Formula & Space group & Case & Theory & Remark & Result & experiment \\
\hline
Zn$_2$SbPO$_6$ & Cmcm, No. 63 & - & PET-OMat-S (machine-learned potential) & - & lowest optical phonon frequency at Γ (imaginary shown as negative) -45.20 1/cm & - \\
Ga$_2$InScS$_6$ & Imm2, No. 44 & - & hybrid DFT (HSE06) & - & electron band mass 0.20 m0 & - \\
SnVSe$_4$ & C2/m, No. 12 & - & r2SCAN+rVV10 & - & D(E) averaged from about 0.2 eV below to about 0.2 eV above E$_F$ 0.560 states/eV per atom; near-E$_F$ spin polarization 48.32 %; highest spin moment of any atom 1.411 μB & - \\
Cd3HgSSe3 & P3m1 & - & hybrid DFT (HSE06) & - & computed band gap 1.13 eV & - \\
zinc sulfide & P3m1, No. 156 & at 6 gigapascals & DFT (r2SCAN) & - & computed band gap 3.02 eV & ZnS (phase not stated): band gap = 3.8 eV (n-type) \\
α-CO & P213 & at 1 GPa & DD-RSH-CAM & - & computed min. direct gap 12.16 eV & - \\
Cu$_5$Ta$_4$ & I4/mmm, No. 139 & - & PET-OMat-S (machine-learned potential) & - & C$_{44}$ 84.65 GPa; VRH Poisson's ratio 0.367; polycrystalline longitudinal sound velocity 4.098 km/s; transverse elastic wave velocity in the polycrystal 1.879 km/s; Debye temperature derived from elastic moduli 255.4 K & - \\
As$_3$InS$_6$ & Cmc2$_1$, No. 36 & - & hybrid DFT (HSE06) & - & computed min. direct gap 1.883 eV & - \\
NiRuSc$_2$ & P4/mmm, No. 123 & - & PET-OMat-S (machine-learned potential) & - & lowest optical phonon frequency at Γ (imaginary shown as negative) 139.4 1/cm & - \\
RaAgSH & P4/nmm & - & hybrid DFT (HSE06) & - & heat of formation -0.81 eV per atom & - \\
Ga$_5$InAl$_2$As$_7$Sb & Pm, No. 6 & +1% [001] uniaxial strain, lateral dimensions fixed & DFT (r2SCAN) & - & total energy per atom referenced to zero strain 0.893 meV atom⁻¹; applied uniaxial stress (σ > 0 for tension) 1.251 GPa & - \\
SrBi2O6 & P-31m & at 7.5 GPa & DFT (LDA) & - & computed min. direct gap 1.583 eV & - \\
Cu$_2$Na$_4$I$_5$Cl & C2/m, No. 12 & - & AM05 & - & electron band mass 0.26 m0 & - \\
Ba2ScTaO6 & P4/mmm & -1% uniaxial strain along [001] & DFT (LDA) & - & total energy per atom referenced to zero strain 1.293 meV atom⁻¹; applied uniaxial stress (σ > 0 for tension) -2.798 GPa & - \\
LiHfIrGe & F-43m & - & WC & - & heat of formation -0.75 eV per atom & - \\
LaHfPO6 & P312 & - & DFT-PBEsol & - & Debye temperature derived from elastic moduli 447.9 K & - \\
VNbHf$_2$O$_8$F$_2$ & Cm, No. 8 & at 2 gigapascals & DFT (r2SCAN) & - & atomic volume 13.6 Å³ per atom & - \\
Ir7Ni & Fm-3m & +3% uniaxial strain along [110], other dimensions held & PET-OMat-S (machine-learned potential) & - & total energy per atom referenced to zero strain 20.15 meV atom⁻¹; applied uniaxial stress (σ > 0 for tension) 14.49 GPa & - \\
MoZrTi$_2$Se$_8$ & C2/m, No. 12 & (100) biaxial strain, ε = +3% & hybrid DFT (HSE06) & - & computed band gap 0.00 eV & - \\
HfZr$_3$O$_8$ & Pmm2, No. 25 & - & TPSS & - & computed band gap 4.29 eV & - \\
PbBeMgGeAs$_4$ & C2, No. 5 & at the lattice parameters of MgBeSnPbAs$_4$ & evGW0@r2SCAN & doubtful & computed min. direct gap 0.503 eV & - \\
Ni$_3$WV$_3$Si$_5$ & R3m, No. 160 & - & DFT (r2SCAN) & - & magnetization M 0.19 μB per atom & - \\
TiIrCoRu & F-43m & - & r2SCAN+rVV10 & - & magnetization M 1.02 μB per atom & - \\
Pd6Mn5Fe & C2/m & - & DFT-PBEsol & not the ground state; doubtful: the run may have ended in a false, metastable or unconverged electronic or spin state & heat of formation 0.03 eV per atom & - \\
PdFe$_5$Mn$_2$ & Imm2, No. 44 & - & SevenNet-0 (machine-learned potential) & not the ground state & heat of formation -0.02 eV per atom & - \\
PdCo$_2$Fe & P3m1, No. 156 & - & PET-OMat-S (machine-learned potential) & - & atomic volume 12.4 Å³ per atom & - \\
B1 barium sulfide & - & (111) biaxial strain, ε = +2.4% & MACE-MPA-0 (machine-learned potential) & - & total energy per atom referenced to zero strain 9.085 meV atom⁻¹; half-trace of the in-plane stress tensor (compression negative) 1.762 GPa & - \\
Zn$_5$Cd$_3$S$_4$Se$_4$ & P3m1, No. 156 & at 6 gigapascals & LDA (VWN) & - & computed min. direct gap 0.674 eV & - \\
Ti$_3$VS$_4$Te$_4$ & P3m1, No. 156 & - & rMS-RPBEl & doubtful: it includes the strain energy of another functional's geometry & heat of formation -0.90 eV per atom & - \\
Cu2CdGeS4 & C2 & - & hybrid DFT (HSE06) & - & computed band gap 1.82 eV & Cu2CdGeS4 (orthorhombic wurtzite-like, Pmn21): band gap = 2.05 eV (quoted from earlier experiment) \\
Ta$_3$Ba$_4$NaO$_{12}$ & Im-3m, No. 229 & sheared by +1.5% between the [110] and [001] axes & HSEsol+SOC & - & computed band gap 4.45 eV & - \\
ScTlCs$_2$Cl$_6$ & P4/mmm, No. 123 & - & rSCAN & - & computed band gap 0.00 eV & - \\